NaCl-type YbAs: theory against experiment

Band gap. Calculations give 0.00 eV with revTPSS, 0.00 eV with HSE06, 0.00 eV with r2SCAN+rVV10, corrected for spin-orbit coupling, 0.00 eV with PBE0, 0.00 eV with PBEsol, 0.00 eV with HSEsol, 0.00 eV with PBE, 0.00 eV with PBEsol with Hubbard-I f levels, on the r2SCAN structure, 0.00 eV with r²SCAN, 0.00 eV with LDA, 0.00 eV with rVV10, 0.00 eV with AM05, 0.00 eV with optB88-vdW and 0.00 eV with HISS. Experiment gives 0 eV (a metal, no gap).

Bulk modulus. Calculations give 51.3 GPa with BLYP, 62.3 GPa with rev-vdW-DF2, 66.2 GPa with vdW-DF-cx, 63.2 GPa with vdW-DF3-opt2, 62.9 GPa with revTPSS, 58.1 GPa with PBE, 66.2 GPa with SCAN, 53.6 GPa with revPBE, 52.2 GPa with RPBE, 65.3 GPa with PBEsol, 63.1 GPa with AM05, 59.6 GPa with rVV10, 64.4 GPa with PBE+D3 and 71.4 GPa with LDA. Experiment gives 85 GPa (295 K, synchrotron powder X-ray diffraction under pressure).

C12. Calculations give 14.4 GPa with PBEsol, 15.7 GPa with revPBE, 13.5 GPa with AM05, 11.5 GPa with revTPSS, 17.9 GPa with vdW-DF2, 15.8 GPa with OFR2, 14.5 GPa with LDA, 16.3 GPa with optB88-vdW, 15.8 GPa with PBE, 15.2 GPa with vdW-DF-cx, 18.2 GPa with BLYP, 16.5 GPa with rVV10, 12 GPa with PBE+D3 and 14.9 GPa with rev-vdW-DF2. In the lab it is 147.8 GPa (NaCl structure, single crystal, Brillouin scattering).